Calculated properties

Crystal & Space group & Case & Functional & Mean atomic volume [A^3/atom] & experiment \\
\hline
BeCN2 & I-4m2 & - & rev-vdW-DF2 & 9.5 & - \\
ZnBr2 & P41212 & - & r2SCAN meta-GGA & 30.6 & ZnBr2 (I41/acd): volume 29.42 Å³/atom (diffraction) \\
Zr$_{2}$PTe & P6$_{3}$/mmc & spin polarization neglected & r2SCAN meta-GGA & 22.1 & - \\
RbAuH$_{2}$ & I4/mcm & - & r2SCAN+rVV10 & 18.6 & - \\
ZnTiH$_{2}$Se$_{4}$ & P$\bar{1}$ & - & r2SCAN+D4 & 21.4 & - \\
RbB$_{2}$F$_{7}$ & P$\bar{1}$ & - & r2SCAN+rVV10 & 13.2 & - \\
AgCuS & Cmcm & - & HSE06 hybrid DFT & 19.2 & volume 18.00 Å³/atom (diffraction) \\
lithium amide & P2/c & - & r2SCAN+rVV10 & 8.0 & LiNH2 (I-4): volume 8.15 Å³/atom (diffraction) \\